First-principles data

Q: What does PBE+D3(BJ) give for Ta2PdS6 (C2/m, no. 12)?
A: The volume is 19 Å^3/atom.
As measured, it has a volume of 19.25 Å³/atom (diffraction).

Task: estimate the PET-OMat-S (machine-learned potential) result for Cu3Au-type PdAu3.
Answer: volume 17 Å^3/atom

Q: What does MACE-MPA-0+D3(BJ) (machine-learned potential) give for Sb2SeTe2 (R3m)?
A: The volume is 29 Å^3/atom.
In experiments on Sb2SeTe2 (R-3m), the volume is 30.32 Å³/atom (302 K, diffraction).

Task: estimate the EAM (force field) result for W4Ag (Fmmm, no. 69).
Answer: volume 16 Å^3/atom

Q: What does r2SCAN+rVV10 give for GaAl2PAs2 (Cm, no. 8)?
A: The volume is 22 Å^3/atom.

Q: What does PET-MAD-S 1.6+D3(BJ) (machine-learned potential) give for ordered SnS0.5Se1.5 (Pm, no. 6)?
A: The volume is 25 Å^3/atom.

Q: What does PBE give for TiVGe2Si2 (F222, no. 22)?
A: The volume is 14 Å^3/atom.

Q: What does MACE-MPA-0 (machine-learned potential) give for zircon-type ThGeO4?
A: The volume is 15 Å^3/atom.
Measurements on it find a volume of 14.24 Å³/atom (diffraction).

Task: estimate the MACE-MPA-0 (machine-learned potential) result for MgZnH4Se2O10 (P-1, no. 2).
Answer: volume 11 Å^3/atom

Task: estimate the CHGNet 0.3.0 (machine-learned potential) result for MoFe2B4 (Immm, no. 71).
Answer: volume 8 Å^3/atom
When it is measured, the volume is 8.47 Å³/atom (diffraction).

Task: estimate the PET-OMat-S (machine-learned potential) result for zinc-blende AlP.
Answer: volume 21 Å^3/atom

Q: What does PBE give for Ga2AlAs2Sb (Cm, no. 8)?
A: The volume is 26 Å^3/atom.

Task: estimate the PBEsol result for monoclinic Cu2GeS3.
Answer: volume 18 Å^3/atom

Task: estimate the vdW-DF-cx result for CaCu5 (P6/mmm, no. 191).
Answer: volume 15 Å^3/atom

Task: estimate the PBEsol result for AlScGaN3 (I4mm, no. 107).
Answer: volume 10 Å^3/atom

Q: What does PBE give for Ag2As2S3Te2Se (Cm, no. 8)?
A: The volume is 29 Å^3/atom.